First-principles data

At the HSE06 hybrid DFT level, SnIrMnHf (#216) shows a calculated smallest direct gap of 1.839 eV and a hole mass (harmonic mean over directions) of 0.292 m_e.
At the evGW@r2SCAN level, AuCl3 (#14) (+3% shear strain between [001] and [010]) shows a calculated smallest direct gap of 4.027 eV and a median energy of the optical transitions of 9.115 eV.
At the revTPSS level, Al3BAs4 (#160) shows a calculated smallest direct gap of 0.448 eV.
According to r2SCAN meta-GGA, Pb3O4 (#55) (+1% biaxial strain in the (001) plane, other dimensions held) has a calculated smallest direct gap of 1.883 eV.
At the DFT (PBEsol) level, CaInLaTe3 (#63) shows a calculated smallest direct gap of 1.319 eV.
At the DD-RSH-CAM level, InCaBr3 (#160) (on the lattice of CaInCl3) shows a calculated smallest direct gap of 5.199 eV.
According to r2SCAN meta-GGA, orthorhombic GeS (#62) has a calculated smallest direct gap of 1.272 eV. Measurements on it find a smallest direct gap of 1.6 eV (single crystal, room-temperature absorption).
According to HSE06 hybrid DFT, ordered Mg0.2Zn0.8S0.6Se0.4 (#44) has a calculated smallest direct gap of 2.961 eV, a shear modulus (Hill average) of 28.59 GPa, a Young's modulus (Hill average) of 74.98 GPa, a Poisson's ratio (Hill average) of 0.311, a longitudinal speed of sound in a polycrystal of 5.032 km/s and a transverse speed of sound in a polycrystal of 2.634 km/s.